{"formula": "PbCo2(HPO3)3", "sg": "Cm", "xc": "r2SCAN+U", "ratio of bulk to shear moduli (K/G)": 2.37, "longitudinal sound velocity [km s⁻¹]": 5.24, "sound velocity v_T (shear mode) [km s⁻¹]": 2.72, "average speed of sound [km s⁻¹]": 3.05, "Debye temperature [K]": 401, "κ_min [W/(m K)]": 1.2}
{"formula": "Ba3Mo2O2(PO4)4", "sg": "P-1", "xc": "r2SCAN+U", "ratio of bulk to shear moduli (K/G)": 1.64, "longitudinal sound velocity [km s⁻¹]": 4.54, "sound velocity v_T (shear mode) [km s⁻¹]": 2.63, "average speed of sound [km s⁻¹]": 2.92, "Debye temperature [K]": 356, "κ_min [W/(m K)]": 0.91}
{"formula": "ScHfNiRh", "sg": "F-43m", "xc": "r²SCAN", "remark": "metallic, and in good metals electrons carry most of the heat", "ratio of bulk to shear moduli (K/G)": 3.15, "longitudinal sound velocity [km s⁻¹]": 4.74, "sound velocity v_T (shear mode) [km s⁻¹]": 2.24, "average speed of sound [km s⁻¹]": 2.52, "Debye temperature [K]": 295, "κ_min [W/(m K)]": 0.80}
{"formula": "URhIn5", "sg": "P4/mmm", "xc": "r²SCAN", "remark": "metallic, and in good metals electrons carry most of the heat", "ratio of bulk to shear moduli (K/G)": 1.80, "longitudinal sound velocity [km s⁻¹]": 3.93, "sound velocity v_T (shear mode) [km s⁻¹]": 2.22, "average speed of sound [km s⁻¹]": 2.47, "Debye temperature [K]": 258, "κ_min [W/(m K)]": 0.57, "observed": "Debye temperature = 165 K (tetragonal HoCoGa5-type, single crystal, calorimetric, specific heat)"}